Calculated properties

- ordered In0.25Ga0.75Te0.5S0.5 in P3m1, No. 156, neutral vacant Ga site (Va_Ga) (site 2 of 3), 32-site supercell: r²SCAN+D3(BJ) average nearest-neighbor outward relaxation at the defect site -0.308 Å, largest host-atom relaxation distance 0.910 Å
- Zr3WTiC5 in R3m, No. 160, neutral W-on-Zr antisite defect (W_Zr) (site 2 of 3), 30-site supercell: r2SCAN average nearest-neighbor outward relaxation at the defect site -0.087 Å
- K4IrO4 in I4/m, No. 87, (100) slab, 11.7-Å-thick slab: PBEsol valence band maximum below the vacuum level 1.55 eV
- ordered In0.6Ga0.4P0.8As0.2 in Cm, No. 8, Te on the P site (Te_P) (site 2 of 4), 1/12 substitution: PW91 (remark: doubtful: it includes the strain energy of another functional's geometry) ΔE_sub 0.27 eV
- Ga2TeSe in P3m1, sheet, 1 layer: PBE+D3(BJ) calculated minimum direct band gap 1.233 eV; vs lab value: GaTe0.5Se0.5 (alloy, monoclinic, C2/m): band gap 1.8 eV (nanostructure, photoluminescence)
- GeSnSi4N8 in Pm: PET-OMat-S (machine-learned potential) shear modulus (VRH average) 81.63 GPa, VRH Young's modulus 210.9 GPa, highest Gamma-point phonon wavenumber of the calculated cell 1032 1/cm, ΔE_mix vs. Pm GeSi5N8 and Pm GeSn5N8 63.91 meV/atom, νH 0.292, hardness (Vickers, empirical estimate) 12.33 GPa
- TaNi3 in Pmmn, No. 59: r2SCAN formation enthalpy -0.33 eV atom⁻¹
- ZrSn2S6 in C2/m, No. 12: LDA calculated energy band gap 0.31 eV
- NbWSe4 in P-6m2, Bi substituting for Se (next to 3 Nb), 25% Bi: r²SCAN+D3(BJ) length of lattice vector a 3.314 Å, c-axis length 14.05 Å, average distance from the dopant site to its 3 nearest neighbors 3.073 Å, per-atom volume change ΔV/V0 4.820 %
- YAl3N4 in P3m1, (11-20) surface, 4.9 Å film: HSE06 electron affinity χ 2.38 eV
- TaMo, (100)-oriented film, ~10 Å thick, outermost Ta replaced by Nb: vdW-DF-cx calculated energy band gap 0.00 eV
- ordered In0.2Ga0.6Al0.2P in R3m, No. 160, (11-20) slab, 7.8-Å-thick slab: r2SCAN valence band maximum below the vacuum level 5.68 eV
- ordered Mg0.5Zn0.5O in Cmmm, No. 65: PBE formation enthalpy -2.03 eV atom⁻¹
- CdZn2Se3 in P63mc, No. 186, (10-10) slab, 7.1-Å-thick slab: r2SCAN calculated energy band gap 1.94 eV
- Cu8O3S in P-42m, No. 111: PBEsol length of lattice vector a 4.334 Å, c-axis length 8.955 Å
- ordered Cd0.2Zn0.8S0.8Se0.2 in R3m, No. 160: PET-MAD-S 1.6 (machine-learned potential) lowest optical-branch frequency at the BZ center (negative for an imaginary mode) 34.93 1/cm
- ordered Nb3Al0.5Ga0.5 in Pm-3, No. 200: PET-OMAD-S (machine-learned potential) average volume per atom 16.9 Å^3/atom
- Al3Ga3As4Sb2 in Cm, (010) surface, 18.8 Å film: RPBE valence band maximum below the vacuum level 4.60 eV
- Ga4SnSiO10 in Amm2: r2SCAN calculated largest energy gap near the Fermi level 2.954 eV, calculated HOMO-LUMO energy gap ΔEHL 2.954 eV
- Ge6SiC in P3m1, No. 156, (11-20) slab, 3.8-Å-thick slab: PBEsol calculated energy band gap 0.48 eV
- ordered Al0.5In0.5Sb in P-4m2, No. 115: PBEsol ΔE_mix vs. F-43m InSb and F-43m AlSb 7.220 meV/atom
- Ge2SbAlSe5 in P3m1, No. 156, two-dimensional structure, 1-layer: LDA (remark: doubtful) valence band maximum below the vacuum level 5.04 eV
- Ni2MgSn in Fm-3m, (110) surface, 12.9 Å film: r2SCAN calculated energy band gap 0.00 eV
- SrZrO3 in Pnma, No. 62, (001) slab, 8.6-Å-thick slab: TPSS valence band maximum below the vacuum level 5.73 eV
- CoNiAl2 in P21: MACE-MPA-0 (machine-learned potential) bulk modulus K 156 GPa
- H4FeMnO4 in P2/m: r²SCAN+rVV10 (remark: not the ground state) largest atomic spin magnetic moment 4.275 μB
- ordered Si2.5Ge0.5N4 in Pm, No. 6, neutral vacant Si site (Va_Si) (site 1 of 5), 28-site supercell: PBEsol (remark: doubtful: the moment doesn't fit the electron count, so bands are partly filled on this k-mesh) total spin moment per cell 3.518 μB, largest atomic spin magnetic moment 0.358 μB
- monoclinic NaOH in P21/m, neutral O interstitial, 24-atom cell: r2SCAN total spin moment per cell 2 μB, largest atomic spin magnetic moment 1.008 μB
- NaLiO in P63/mmc, No. 194, neutral vacant Li site (Va_Li), 24 atoms per supercell, pure elements as reference: MACE-MPA-0 (machine-learned potential) ΔEf 2.11 eV
- HfMo2 in Fd-3m, No. 227: PBEsol electronic density of states near the Fermi level (within about 0.4 eV) 0.571 states/eV per atom
- GeS2 in P42/nmc, No. 137: HSE06@PBE calculated minimum direct band gap 2.254 eV
- Hf2RuNi in P4/mmm, (110) surface, 8.9 Å film: PBEsol vacuum work function 4.20 eV